First-principles data

Measurements on KI (Fm-3m) find a band gap of 6.3 eV (direct). KI in P63/mmc was studied in HSE06, where its computed bandgap equals 4.8 eV.
When CuLiS (phase not stated) is measured, the optical gap is 2.0 eV (assuming indirect transition, sputtered film, optical transmission and reflection). Within HSE06, monoclinic CuLiS in C2/c is found to have a computed bandgap of 2.6 eV.
Within PBE, CaZn2Ge2 in I4/mmm is found to have a computed bandgap of 0.0 eV.
Within HSE06, monoclinic AgCl4Cs3 in C2 is found to have a computed bandgap of 3.6 eV.
Within DD-r2SCANH, monoclinic N2S3Sc4 in C2/m is found to have a computed bandgap of 2.6 eV.
Within HSE06, PbFCl-type CaBrF in P4/nmm is found to have a computed bandgap of 6.5 eV.
HgAu2GeTe4 in I222 was studied in HSE06, where its computed bandgap equals 0.1 eV.
Within HSE06+D3, rhombohedral LuO2Tl in R-3m is found to have a computed bandgap of 2.4 eV.
Cs2Ge2O3 in I213 was studied in GW (G₀W₀@HSE06), where its computed bandgap equals 3.5 eV.
Within r2SCAN, monoclinic BaMg3N4Ti in Cm is found to have a computed bandgap of 2.6 eV.
Within r2SCAN, orthorhombic Eu2NaO3 in Immm is found to have a computed bandgap of 0.0 eV.
Within r2SCAN, CsLiRe2O8 in P-3m1 is found to have a computed bandgap of 4.7 eV.
rhombohedral Ba2O6PoSn in R-3 was studied in r2SCANh, where its computed bandgap equals 2.8 eV.
monoclinic O6Pb3W in Pc was studied in HSE06, where its computed bandgap equals 3.5 eV.
Within r2SCAN, trigonal GaMo2NaO8 in P-3m1 is found to have a computed bandgap of 4.4 eV.
CsK2Ag3P2 in R-3m was studied in DD-RSH-CAM with spin-orbit coupling, where its computed bandgap equals 2.0 eV.
Within HSE06, monoclinic AuI4Li in Pc is found to have a computed bandgap of 0.9 eV.
monoclinic AsF6K3 in C2/m was studied in r2SCAN, where its computed bandgap equals 5.2 eV.
triclinic Li3NaO5W in P-1 was studied in DD-r2SCANH with spin-orbit coupling, where its computed bandgap equals 6.5 eV.
Li2BaAs2 in Immm was studied in HSEsol, where its computed bandgap equals 0.0 eV.
When BLiO2 (P21/c) is measured, the optical gap is 7.56 eV (vacuum-UV transmission cutoff). Within DD-r2SCANH, tetragonal BLiO2 in I-42d is found to have a computed bandgap of 11.4 eV.
palmierite-type Ba3Nb2O8 was studied in HSE06, where its computed bandgap equals 6.2 eV.
Within HSE06, Sc3Cl4 in P21/m is found to have a computed bandgap of 0.4 eV.
Within HSE06, rhombohedral GeI2La2 in R-3m is found to have a computed bandgap of 0.7 eV.